When TiRuNiAl in P4mm is calculated with HSE06, the computed band-gap energy is 0.00 eV.
We ran DD-r²SCANH on BiAlScLiO6 in R3, no. 146 (+1.5% [1-100] uniaxial strain) and found that its computed band-gap energy is 3.46 eV.
When epsilon-titanium monoxide is calculated with HISS, the computed band-gap energy is 0.00 eV.
We ran rVV10 on AuCOBr in Pmn21, no. 31 (at the lattice parameters of CuCOBr) and found that its computed band-gap energy is 2.15 eV.
When Cu2CdO3 in Pmmn, no. 59 is calculated with v2-sregTM, the computed band-gap energy is 0.00 eV.
We ran LDA on stannite silver zinc tin sulfide (remark: doubtful: the gap is so narrow that the bands may be crossed or inverted) and found that its computed band-gap energy is 0.10 eV.
We ran r²SCAN on ZnMg3O4 in Pmm2, no. 25 (+3% biaxial strain in (001), no Poisson relaxation) and found that its computed band-gap energy is 2.31 eV.
When Pt4GaGe in P4/mmm is calculated with HSE12s+SOC, the computed band-gap energy is 0.00 eV.
When AlGa4AgTe8 in P-42m, no. 111 is calculated with HISS+SOC, the computed band-gap energy is 1.10 eV.
When Rh2Y2Mg in Immm, no. 71 is calculated with N12-SX, the computed band-gap energy is 0.00 eV.
We ran HSEsol on LiF in Fm-3m and found that its computed band-gap energy is 11.37 eV. As measured, it has a band gap of 13.6 eV (direct, at zone centre).
We ran HSE06 on orthorhombic lanthanum lutetium oxide (-2% [100] uniaxial strain) and found that its computed band-gap energy is 6.32 eV. When LaLuO3 (Pnma) is measured, the optical gap is 5.6 eV (at an unstated temperature, on a single crystal).